Calculated properties

Compound	Symmetry	Case	Functional	Remark	Theoretical bandgap energy [eV]	experimental value
orthorhombic silicon disulfide	Ibam	-	r2SCAN0	-	5.02	-
FeAl2O4	Fd-3m	-	r2SCANh	-	2.47	-
Magnéli phase tetravanadium heptoxide	-	-	optB86b-vdW	-	0.00	band gap = 0.15 eV
NaCl-type silver fluoride	-	geometry optimized with r2SCAN	HLE17	-	1.45	band gap = 2.8 eV (rocksalt, indirect)
TmPO4	I41/amd	-	DFT-LDA	4f levels left out	6.33	-
pyrochlore silver antimonate	-	-	DFT (PBE)	-	0.10	band gap = 2.3 eV (powder, spectroscopic ellipsometry)
layered perovskite lanthanum dititanate	P21	geometry optimized with r2SCAN	r2SCAN0	-	5.55	optical gap = 4.05 eV (from a Tauc plot, at an unstated temperature, by diffuse reflectance, on a powder)
potassium titanyl arsenate	Pna21	-	RPBE	-	3.18	optical gap = 3.22 eV (along b, polarized transmission)
lanthanum oxysulfate	C2/c	-	PBE0	-	7.63	band gap = 5.3 eV (monoclinic)
monoclinic WO3	P21/c	-	DFT (PBE)	-	1.35	band gap = 2.79 eV (monoclinic I (γ-WO3), powder, sheet-like crystals, mainly {002} facets)
RuIn3	P42/mnm	geometry optimized with r2SCAN	TASK	-	0.55	-
palladium(II) selenide	P42/mbc	geometry optimized with r2SCAN	mTASK	-	0.49	PdSe (B34, P42/m): band gap = 0.2 eV (polycrystal, thermal gap, n-type)
pyrite-type ruthenium disulfide	Pa-3	-	BLYP	-	0.64	band gap = 1.25 eV (pyrite, n-type)
alpha-cobalt(II) iodide	-	-	r2SCAN0	-	4.11	-
scandium chloride	R-3	-	HSEsol	-	5.42	-
monazite-type strontium selenate	-	geometry optimized with r2SCAN	G0W0 from PBE	-	6.99	-
gallium tribromide	P21/c	-	r2SCAN-L	-	3.48	-
sulvanite-type copper niobium sulfide	-	geometry optimized with r2SCAN	PBE0	-	3.35	-
Ba2YInSe5	Cmc21	geometry optimized at the r²SCAN+rVV10 level	B3LYP	-	2.34	band gap = 2.31 eV (powder, diffuse reflectance)
monoclinic boron sulfide	P21/c	-	vdW-DF-cx	-	1.86	B2S3 (phase not stated): band gap = 3.7 eV
BaMn2Sb2	I4/mmm	-	PBE+U	-	0.44	band gap = 0.41 eV (tetragonal ThCr2Si2-type, four-probe electrical resistivity)
Sm2Ti2O5S2	I4/mmm	-	HSEsol	4f levels left out	1.89	band gap = 2.0 eV (approximate value)
Bi2Hg3S2Cl8	C2/m	geometry optimized at the r²SCAN+rVV10 level	DD-RSH-CAM with spin-orbit coupling	-	4.22	optical gap = 3.26 eV (at an unstated temperature, by optical measurement)
lithium thioindate	Pna21	-	HSE06+D3	-	3.47	band gap = 3.57 eV (orthorhombic, direct)